Calculated properties

Hf4TiN5 in I4/m, no. 87, (110) slab, 5.0 Å film | r²SCAN+D3(BJ) | γ_surf: 2.7 J/m2
Ti5GaSb2 in I4/mcm, no. 140, (101) slab, 9.2 Å film | HSE (remark: doubtful: it includes the strain energy of another functional's geometry) | γ_surf: 1.7 J/m2
MgPbS2 in C2/m, no. 12, (100) slab, 5.6 Å film | GGA-PBEsol | γ_surf: 0.2 J/m2
CaV3Sb4 in Fmmm, no. 69, substitutional Ge impurity at the Sb site (6-fold site), 1 in 16 | optPBE-vdW (remark: doubtful: it includes the strain energy of another functional's geometry) | energy of substitution: -0.6 eV
Mg8Au3Bi2 in Cmmm, (010) surface, 14.6 Å film | HSE12s (remark: doubtful: it includes the strain energy of another functional's geometry) | γ_surf: 0.6 J/m2
Fe5Ni, (010) film, about 15 Å thick ({110} on the underlying cubic axes), with Cr for the outermost Fe | HSE (remark: doubtful: the result may owe much to the strain of another method's geometry) | WF: 4.1 eV
LiNbO2 in R3m, no. 160, (11-20) slab, 10.1 Å film | HSE | ionization energy: 3.3 eV
TeO3 in C2/m, no. 12, sheet, 3 layers | r²SCAN+D3(BJ) | calculated energy gap: 3.0 eV; vs measured: bulk TeO3 (R-3c): band gap 3.1 eV (reanalysis of a published diffuse reflectance spectrum)
In5Te2Se2S in R3m, no. 160, substitutional P impurity at the S site, 1 in 4 | PET-OMat-S (machine-learned potential) | energy of substitution: 0.6 eV
Sr2AuSb in Fm-3m, (110) surface, 11.0 Å film | HSE | ionization energy: 3.3 eV
Zr5GeN8 in I-4 | HSE (remark: doubtful: the cell and its end members may not have kept one structure) | mixing energy relative to Zr3N4 and Ge3N4 in the I-43d structure: 177.8 meV/atom
Sr2Ag2PBi in P3m1, no. 156, (11-20) slab, 4.6 Å film | r²SCAN | ionization energy: 3.3 eV
Hg2Zn4S5Se in P3m1 | HSE | calculated largest E_g near the Fermi energy: 1.672 eV | calculated E_LUMO − E_HOMO: 1.672 eV
Hf2Zr2TiN5 in I4mm, no. 107 | GGA-PBEsol | lowest q = 0 optical phonon frequency ν_opt (minus sign if imaginary): 101.4 cm-1
Ir2Rh7 in P-31m | r²SCAN | electronic DOS in a window of about ±0.4 eV centered on the Fermi energy: 1.223 states/eV per atom
BaAgAlH6 in F-43m, no. 216, (110) slab, 10.8 Å film | r²SCAN (remark: doubtful: it includes the strain energy of another functional's geometry) | γ_surf: 0.3 J/m2
Ga6AsSb5 in R3, no. 146, substitutional Pb impurity at the Ga site (site 4 of 4), 1 in 12 | SevenNet-0 (machine-learned potential) | energy of substitution: 0.7 eV
Nb2RuSi2 in C2/m, no. 12, neutral Nb vacancy, 30-atom cell, from the pure elements | MACE-MPA-0 (machine-learned potential) (remark: doubtful: it relaxed to a cell whose proportions differ from the given one's by over 8%) | ΔE_f: 1.7 eV
Mg2LaCo9 in C2/m, no. 12, neutral Mg vacancy, 36-atom cell | GGA-PBEsol | mean outward NN displacement Δr around the defect: -0.014 Å | greatest distance moved by any host atom: 0.112 Å
Ca2RhPd3Ge4 in P-4m2, neutral Rh vacancy, 40-atom cell | r²SCAN | electronic DOS in a window of about ±0.4 eV centered on the Fermi energy: 0.438 states/eV per atom
Co2Au10In3Sn in Cm, no. 8 | PET-OMat-S (machine-learned potential) | θ_D from elastic constants: 140.8 K
TlGeSbBr6 in P312, no. 149 | N12 | hole effective mass (harmonic mean over directions): 0.667 m₀
Au3InSbBi in P21/m, no. 11 | PET-OMat-S (machine-learned potential) | E_form: -0.1 eV/atom
Pt6Cu5Al in C2/m | HSE | electronic DOS in a window of about ±0.4 eV centered on the Fermi energy: 0.330 states/eV per atom